ilmenite TiSnO3: calculated and measured properties

Highest zone-center phonon (calculated without LO-TO splitting). Calculations give 704.9 cm⁻¹ with r2SCAN, 708 cm⁻¹ with r²SCAN+rVV10, 683.5 cm⁻¹ with PBEsol and 721 cm⁻¹ with r²SCANh. Measurements give 706 cm⁻¹ (powder, 300 K, Raman).

Bulk modulus. Calculations give 53 GPa with HSE06+D3, 37.54 GPa with PBEsol, 32 GPa with r2SCAN, 44 GPa with r²SCAN+U+rVV10 and 44 GPa with r²SCAN+rVV10. In the lab it is 23 GPa (synchrotron powder diffraction in a diamond anvil cell to 19 GPa).

Band gap. Calculations give 1.50 eV with r2SCAN, 2.53 eV with GW (G0W0@PBEsol), 2.24 eV with GLLB-SC, 1.08 eV with PBEsol, 2.44 eV with DD-r²SCANH, 1.70 eV with HSE06, with r²SCAN's spin-orbit correction, 1.31 eV with r²SCAN+U+rVV10, 1.92 eV with HSE06, 1.15 eV with PBE, 2.51 eV with GW (G0W0@r²SCAN), 1.12 eV with MS2, 2.53 eV with G0W0@r²SCAN, 1.28 eV with TPSS and 0.98 eV with LDA. In the lab it is 1.82 eV (powder, diffuse reflectance).